{"formula": "PbCrO3", "sg": "Pm-3m, #221", "xc": "HSE", "remark": "not the ground state", "largest spin moment on one atom [μB]": 2.428, "experimental value": "ordered moment 2.2 μB (cubic perovskite, powder, for Cr, neutron diffraction)"}
{"formula": "Rb2VAs", "sg": "P212121", "xc": "GGA-PBE", "largest spin moment on one atom [μB]": 2.570}
{"formula": "LuNiFeO4", "sg": "R3m, #160", "case": "+3.6% biaxial strain in the (0001) plane", "xc": "GGA-PBE", "largest spin moment on one atom [μB]": 3.048, "mean in-plane stress, positive in tension [GPa]": 5.758}
{"formula": "ScNi2O4", "sg": "P-1, #2", "xc": "r²SCAN", "largest spin moment on one atom [μB]": 0.600}
{"formula": "PdMnO3", "sg": "Pmma, #51", "xc": "r²SCAN", "largest spin moment on one atom [μB]": 4.290}
{"formula": "Li4Mn2O5", "sg": "Fddd", "xc": "PBE+U", "largest spin moment on one atom [μB]": 3.690}
{"formula": "CdCoF4", "sg": "Cmmm", "case": "+1.5% shear strain between [001] and [100]", "xc": "GGA-PBE", "largest spin moment on one atom [μB]": 2.853}
{"formula": "Mg8Sc2Fe", "sg": "P4/mmm, #123", "xc": "GGA-PBE", "largest spin moment on one atom [μB]": 2.310}
{"formula": "MgCr2P4O14", "sg": "P-1, #2", "xc": "PBE+U", "largest spin moment on one atom [μB]": 2.940}
{"formula": "Mn3SSe2", "sg": "C2/m, #12", "xc": "DFT-LDA", "largest spin moment on one atom [μB]": 3.891}
{"formula": "NiWO4", "sg": "P2/c, #13", "xc": "r²SCAN+rVV10", "remark": "not the ground state", "largest spin moment on one atom [μB]": 1.646, "experimental value": "ordered moment 2.25 μB (single crystal, for Ni, single-crystal neutron diffraction)"}
{"formula": "NiCrF5", "sg": "C2/c, #15", "xc": "PBE+U", "largest spin moment on one atom [μB]": 2.920}
{"formula": "NaFeO2", "sg": "C2/m, #12", "xc": "TPSS", "largest spin moment on one atom [μB]": 3.820, "experimental value": "NaFeO2 (β, Pna21): ordered moment 4.2 μB (for Fe, 290 K)"}
{"formula": "YTi4Cu3O12", "sg": "Im-3, #204", "xc": "HSE", "largest spin moment on one atom [μB]": 0.547}
{"formula": "ilmenite-type MnSnO3", "case": "-0.75% biaxial strain in the (0001) plane", "xc": "GGA-PBE", "largest spin moment on one atom [μB]": 4.431, "energy relative to the unstrained cell [meV/atom]": 1.386, "mean in-plane stress, positive in tension [GPa]": -2.146}
{"formula": "K2NiF4-type Sr2MnO4", "xc": "WC", "remark": "not the ground state", "largest spin moment on one atom [μB]": 2.538, "experimental value": "ordered moment 2.42 μB (K2NiF4 type, for Mn, along c, neutron diffraction)"}
{"formula": "TiVS4", "case": "sheet", "xc": "DFT-LDA", "remark": "doubtful", "largest spin moment on one atom [μB]": 0.001}
{"formula": "LaTi2NbO7", "sg": "Cmcm", "case": "on the lattice of LaY2NbO7", "xc": "optB88-vdW", "largest spin moment on one atom [μB]": 0.608}
{"formula": "CdMnSe2", "sg": "C2/m, #12", "case": "-1% biaxial strain in the (010) plane", "xc": "GGA-PBE", "largest spin moment on one atom [μB]": 4.566}
{"formula": "NiBr2", "case": "2D sheet", "xc": "SCAN", "largest spin moment on one atom [μB]": 1.522}
{"formula": "TiFeO3", "sg": "R3c, #161", "case": "at 5 GPa", "xc": "revPBE", "largest spin moment on one atom [μB]": 3.665, "experimental value": "TiFeO3 (ilmenite, R-3) at ambient pressure: ordered moment 4 μB (for Fe)"}
{"formula": "Pb4AlV3O13", "sg": "R3m, #160", "xc": "PBE+U", "largest spin moment on one atom [μB]": 0.000}
{"formula": "NaCoF4", "sg": "Cmmm, #65", "case": "-1.5% biaxial strain in the (001) plane", "xc": "GGA-PBEsol", "largest spin moment on one atom [μB]": 3.090, "energy relative to the unstrained cell [meV/atom]": 2.492, "mean in-plane stress, positive in tension [GPa]": -1.466}
{"formula": "HgMnF3", "sg": "Cmcm, #63", "xc": "r²SCAN", "largest spin moment on one atom [μB]": 4.170}
{"formula": "Ag4VFe3O8", "sg": "P1, #1", "xc": "r²SCAN", "largest spin moment on one atom [μB]": 4.140}
{"formula": "LaYCr2O6", "sg": "R3, #146", "case": "+1% uniaxial strain along [0001]", "xc": "GGA-PBEsol", "largest spin moment on one atom [μB]": 2.815}
{"formula": "ScZn3CrO6", "sg": "R3m, #160", "xc": "r²SCAN", "largest spin moment on one atom [μB]": 2.900}
{"formula": "CsLiCoF4", "sg": "P4/mmm", "xc": "r²SCAN", "largest spin moment on one atom [μB]": 2.521}
{"formula": "ScNi2F8", "sg": "I-42m, #121", "xc": "PBE+U", "largest spin moment on one atom [μB]": 1.950}
{"formula": "Mn2HF", "sg": "P-4m2", "xc": "GGA-PBE", "remark": "doubtful", "largest spin moment on one atom [μB]": 2.965}
{"formula": "CsCl-type MnPd", "case": "+1.5% biaxial strain in the (001) plane", "xc": "GGA-PBEsol", "remark": "doubtful: the cells may differ in a second way, such as a distortion that only some of them made, so their differences needn't come from the stated change", "largest spin moment on one atom [μB]": 3.758, "experimental value": "unstrained MnPd (CuAuI type, P4/mmm): ordered moment 4.4 μB (for Mn, 298 K, neutron diffraction)"}
{"formula": "Ni9HgTl2", "sg": "I4mm, #107", "xc": "GGA-PBE", "largest spin moment on one atom [μB]": 0.330}